Lu2Te5O13 (P-1): calculated and measured properties

Volume: calculated: r2SCAN+rVV10 14.65 Å³/atom; r2SCAN+D4 14.8 Å³/atom | expt.: 14.93 Å³/atom (diffraction)